Simulation summary

formula & space group & functional & formation energy [eV/atom] & experimental value \\
\hline
NaHf2ZrN4 & R3m & r²SCAN & -1.68 & - \\
cubic barium platinate & #221 & r²SCAN & -1.52 & - \\
YReO$_4$ & Cmcm, no. 63 & r²SCAN & -2.60 & - \\
NiTa$_8$C$_4$S$_8$ & R$\bar{3}$m, no. 166 & r²SCAN & -1.01 & - \\
AcIr$_3$Ga$_2$ & P6/mmm, no. 191 & r²SCAN & -0.73 & - \\
BiNiIO6 & P312 & r2SCAN+U & -0.94 & - \\
CrCo$_6$Ga$_5$ & P$\bar{3}$m1, no. 164 & r²SCAN & -0.14 & - \\
HgZnSn$_2$Sb$_4$ & I$\bar{4}$, no. 82 & r2SCAN+rVV10 & -0.02 & - \\
Cu$_2$GeSe$_3$ & Cc, no. 9 & r²SCAN & -0.29 & formation enthalpy = -173.9 kJ/mol (powder, 298 K, EMF with a solid Cu+ electrolyte) \\
Y2(CN2)3 & R-3c & r²SCAN & -0.93 & - \\
Fe$_4$OF$_6$ & C2/c, no. 15 & r2SCAN+U & -2.30 & - \\
SbTe$_5$ & P2/m, no. 10 & r2SCAN+rVV10 & 0.01 & - \\